DFT (r2SCAN) gives a neutral Al-on-Au antisite defect (AlAu) in Al2AuZr (space group #123) (supercell size: 32 atoms) a mean outward shift of the defect site's first shell of neighbours of 0.005 Å and a largest shift of a host atom of 0.088 Å.
DFT (r2SCAN) gives Ca-site La (LaCa) in Co3CaB2 (space group #191) (1 of 6 replaced) a substitution energy of -0.09 eV.
DFT (r2SCAN) predicts that As-site Ge (GeAs) in Ca2Ba2As2O (space group #139) (1 of 10 replaced) has a substitution energy of 2.55 eV.
DFT (PBEsol) predicts that the (110) facet of AgPdSr2 (space group #225) (slab thickness = 5.3 Å) (remark: doubtful) has a density of states within about 0.2 eV of the Fermi level of 0.568 states/eV per atom.
DFT (PBEsol) gives Co-site Ga (Ga_Co) in CoMnV6 (space group #123) (1 of 4 replaced) a substitution energy of 0.53 eV.
SevenNet-0 (machine-learned potential) predicts that Au3Pt5Ti (space group #44) has a volume of 16.3 Å³ per atom.
DFT (LDA) gives a neutral As-on-In antisite defect (AsIn) in ordered In0.4Ga0.4Al0.2As (space group #119) (supercell size: 30 atoms) a calculated gap between filled and empty levels of 0.193 eV.
GW (G₀W₀@r2SCAN) gives F-site H (HF) in SrPO3F (space group #14) (1 of 4 replaced) a calculated widest gap near the Fermi level of 8.720 eV and a calculated gap between filled and empty levels of 8.720 eV.
DFT (PBEsol) predicts that Rh substituting for Mg in akimotoite (MgSiO3) (space group R-3) (1 in 14) has a substitution energy of 6.71 eV.
DFT (PBEsol) predicts that Ga5Sb2AsSe3 (space group #25) has a volume of 26.5 Å³ per atom.
rVV10 gives a two-dimensional crystal of ordered ReS0.5Se1.5 (space group #2) (1L nanosheet) a formation energy of -0.32 eV per atom.
PET-OMAD-S (machine-learned potential) predicts that Si-site Cd (CdSi) in ThSi2-type YSi2 (1 of 20 replaced) has a substitution energy of 0.27 eV.
HSE03 predicts that a two-dimensional crystal of CoMn2O6 (space group #162) (2 layers thick) (remark: doubtful) has a calculated band gap of 2.34 eV.
rev-vdW-DF2 predicts that Pt2Sn2MoWS12 (space group C2) (remark: doubtful) has a hole mass (harmonic mean over directions) of 0.610 m_e.
As measured, FeCo2Si (L2_1 full Heusler, Fm-3m) has an ordered moment of 2.6 μB (for Fe, 300 K, XMCD at L2). hybrid DFT (HSE06) gives FeCo2Si (space group #221) a density of states within about 0.4 eV of the Fermi level of 0.090 states/eV per atom, a spin polarisation near the Fermi level of 97.36 % and a largest spin moment on one atom of 3.343 μB.
Experimentally, SnCaO3 (R-3) has a band gap of 4.4 eV (powder, optical absorption). hybrid DFT (HSE06) gives SnCaO3 (space group #148) a calculated widest gap near the Fermi level of 4.859 eV and a calculated gap between filled and empty levels of 4.859 eV.
OFR2 predicts that a neutral N self-interstitial (N_i) in ordered Hf0.375Zr0.375Ti0.25N (space group #8) (relative to the pure elements, supercell of 48 atoms) (remark: doubtful: it includes the strain energy of another functional's geometry) has a formation energy of 2.47 eV.
hybrid DFT (HSE06) gives ScPt2In (space group P4/mmm) a density of states within about 0.2 eV of the Fermi level of 0.318 states/eV per atom and a mean Fermi velocity of 7.786 10⁵ m/s.
DFT (PBEsol) predicts that Bi substituting for Si (site 1 of 2) in Y2Si2O7 (space group P21/m) (1 in 8) has a net spin moment of the cell of 1 μB and a largest spin moment on one atom of 0.222 μB.
DFT (r2SCAN) gives Cr substituting for Al in CuAlTe2 (space group I-42d) (1 in 8) a net spin moment of the cell of 2.999 μB and a largest spin moment on one atom of 3.674 μB.
hybrid DFT (HSE06) gives Ni-site Zn (ZnNi) in NiBiF6 (space group #148) (1 of 4 replaced) (remark: doubtful: it includes the strain energy of another functional's geometry) a substitution energy of -0.07 eV.
LDA (VWN) gives the (100) facet of CoMn (space group #51) (slab thickness = 9.7 Å) a density of states within about 0.2 eV of the Fermi level of 1.336 states/eV per atom.
DFT (LDA) predicts that the neutral Li interstitial (Li_i) in Zn5CdS6 (space group #146) (supercell size: 24 atoms) has a calculated widest gap near the Fermi level of 2.035 eV and a calculated gap between filled and empty levels of 0.000 eV.
vdW-DF-cx gives a sheet of CrAlSe3 (space group Cmc21) (2 layers) a largest spin moment on one atom of 2.991 μB.
DFT (r2SCAN) gives the (010) facet of CoNb2Si2 (space group #12) (slab thickness = 7.3 Å) a density of states within about 0.2 eV of the Fermi level of 0.801 states/eV per atom.
DFT (r2SCAN) gives TaSi2C3 (space group #119) a density of states within about 0.4 eV of the Fermi level of 0.376 states/eV per atom.
hybrid DFT (HSE06) predicts that a neutral Sb-on-Au antisite in AuAgSb (space group F-43m) (24-atom cell, from the pure elements) (remark: doubtful: it includes the strain energy of another functional's geometry) has a formation energy of 1.07 eV.
HSEsol gives the (110) facet of TiSc4O4Se4 (space group #12) (slab thickness = 10.1 Å) a calculated smallest direct gap of 1.323 eV.
DFT (r2SCAN) predicts that B-site Se (SeB) in In2Hf4BN (space group #164) (1 of 4 replaced) has a density of states within about 0.4 eV of the Fermi level of 0.348 states/eV per atom.
DD-r2SCANH gives a neutral vacancy on the Al sublattice (VAl) (site 1 of 2) in ordered Sc0.2Al0.8N (space group #119) (supercell size: 50 atoms) a calculated gap between filled and empty levels of 1.430 eV, a net spin moment of the cell of 3 μB and a largest spin moment on one atom of 0.665 μB.
DFT (PBEsol) gives a neutral In self-interstitial (In_i) in ordered In0.25Ga0.75As0.5Sb0.5 (space group #25) (relative to the pure elements, supercell of 32 atoms) a formation energy of 2.15 eV.
DFT (PBEsol) gives a neutral Pt-on-Ni antisite defect (PtNi) (site 1 of 2) in NiPdPtFe (space group #38) (supercell size: 32 atoms) a density of states within about 0.4 eV of the Fermi level of 0.962 states/eV per atom, a spin polarisation near the Fermi level of -50.64 %, a net spin moment of the cell of 36.37 μB and a largest spin moment on one atom of 3.154 μB.